Computed values

orthorhombic TiFe2O5 (Cmcm), -1.5% isotropic strain within the (100) plane by PBEsol => cell length a 3.771 Å, b 9.719 Å, lattice constant c 9.679 Å, mass density 4.486 g/cm^3, ⟨dNN⟩ 1.909 Å, smallest first-neighbour distance of titanium 1.865 Å [expt.: TiFe2O5 (pseudobrookite, orthorhombic, Fe/Ti disordered, Cmcm): a = 3.732, b = 9.812 Å (single crystal, Cmcm setting, diffraction, on the paper's own axes); unstrained TiFe2O5 (pseudobrookite, Cmcm): density 4.39 g/cm³ (calculated from unit cell, X-ray)]
tetragonal HfSiC2 (P-4m2) by PET-OMat-S (machine-learned potential) => ΔHf -0.02 eV atom⁻¹